DFT results

ScAl2GaO6 (R3)
functional: rSCAN
remark: doubtful: it includes the strain energy of another functional's geometry
energy of formation: -3.1 eV per atom

ordered SnS0.5Se0.5, ultrathin sheet
functional: LDA
mean distance to the nearest neighbour: 2.603 Å
height between the outermost atoms: 2.819 Å
lattice constant a: 4.105 Å
lattice constant b: 8.195 Å
mean distance from the Sn site to its 3 nearest neighbours: 2.773 Å

Nb3TiO8 (Cmmm), -4.5% uniaxial strain along [010]
functional: LDA
density of states within about 0.4 eV of the Fermi level: 0.618 states/eV per atom

Co1 Ge1 Ni1 Si1 (P21), biaxial ε∥ = +0.8%, (001) plane
functional: PBE
longest distance from Ni to its first shell of neighbours: 2.874 Å
strain normal to the (001) plane: -0.843 %

Ge1 S1 Sn1 Te1 (R3m), sheared by +1.12% between the [1-100] and [0001] axes
functional: SCAN
remark: doubtful
hole mass (harmonic mean over directions): 0.123 m_e

Al2SeS, sheet
functional: PBEsol
height between the outermost atoms: 4.841 Å
lattice constant a: 3.633 Å
mean distance from the Al site to its 4 nearest neighbours: 2.433 Å

Al1 La1 Mg1 O4 (I4mm)
functional: PBE
energy of formation: -2.5 eV per atom

Hf3Co3GeSi2 (P-6), on the lattice of Ti3Co3GeSi2
functional: PBEsol
mean distance to the nearest neighbour: 2.409 Å
mean distance from the Hf site to its 15 nearest neighbours: 2.821 Å

ZnAl2Se4 (I-4), -2% uniaxial strain along [001]
functional: PBE
lattice constant a: 5.668 Å
lattice constant c: 10.76 Å
density: 4.180 g/cm³
mean distance to the nearest neighbour: 2.430 Å
shortest distance from Al to its first shell of neighbours: 2.417 Å
longest distance from Al to its first shell of neighbours: 2.426 Å
observed: unstrained ZnAl2Se4 (I-4): a = 5.556, c = 10.889 Å (X-ray diffraction); unstrained ZnAl2Se4 (chalcopyrite type, I-4): density 4.37 g/cm³

Li3As2SbO6 (C2/m)
functional: PBE
hole mass (harmonic mean over directions): 1.403 m_e

Ba3 Cr1 Mn1 O6 (R-3c)
functional: PBE+U
volume: 16 Å³ per atom

ordered Al0.5Ga0.5P (P-4m2), under uniaxial strain of -2.25% in the [110] direction, other dimensions fixed
functional: LDA
remark: without LO-TO splitting
top optical phonon: 461 cm⁻¹